Simulation summary

Within r2SCAN+rVV10, SrBNCl2 [R3m] (no spin) is found to have a formation energy from the elements of -2.27 eV/atom. Within DFT (r2SCAN), CuAl3Te5 [P1] is found to have a calculated band-gap energy of 1.83 eV. PrMnSi [P4/nmm] was studied in DFT (r2SCAN), where its Wulff shape elongation equals 1, its flatness of the equilibrium crystal habit equals 1.64, its surface area fraction of the dominant form on the equilibrium crystal shape equals 36 %, its average surface energy of the equilibrium crystal shape equals 1.08 J/m² and its sphericity of the equilibrium crystal shape equals 0.88. LuPS4 [P-1] was studied in r2SCAN+rVV10, where its formation energy from the elements equals -1.17 eV/atom. Within DFT (r2SCAN), tetragonal TaO(PO4) is found to have a ρ of 5.85 g/cm³, an energy above the convex hull of competing phases of 21 meV/atom and an E_coh per atom of 6.41 eV/atom. Within r2SCAN+rVV10, CsTl2InCl4 [I4mm] is found to have a ρ of 5.54 g/cm³, an energy above the convex hull of competing phases of 46 meV/atom and an E_coh per atom of 3.09 eV/atom. In experiments on SbI3 (R-3), the formation enthalpy is -100.4 kJ/mol (298 K). rhombohedral SbI3 [R-3] was studied in r2SCAN+D4, where its formation energy from the elements equals -0.37 eV/atom. the Pd6AuBi (112) surface [P4/mmm] was studied in RPBE, where its DFT-RPBE adsorption energy E_ads of O equals 1.81 eV, its OH adsorption energy (RPBE) equals 0.84 eV and its O adsorption energy minus OH adsorption energy (RPBE) equals 0.98 eV. TiP2O7 [Pa-3] was studied in DFT (r2SCAN), where its atomic volume equals 13.5 Å³/atom. Measurements on Rb2Sn2O3 (R-3m) find a volume of 23.07 Å³/atom (diffraction). Within DFT (r2SCAN), Rb2Sn2O3 [R-3m] is found to have an atomic volume of 23.3 Å³/atom. Within VASP (PBEsol), ZnTe:P,S ([P] = 10^19.8 cm⁻³, [S] = 10^17.5 cm⁻³) grown at 1000 °C with anion share 0.2 is found to have a log10 of the hole concentration in cm⁻³ of 19.80, an acceptor level EA of 0.0447 eV, a log10 of the compensating charge concentration in cm⁻³ of 15.43 and a chemical potential excess over saturation of -0.315 eV. Within HSE06, with the vacuum from r2SCAN+rVV10, the (001) surface of TlOCl [Pmmn] is found to have a HSE06-calculated ionization energy (IE) of 8.33 eV and an E_vac − E_CBM (HSE06, most stable face) of 6.37 eV.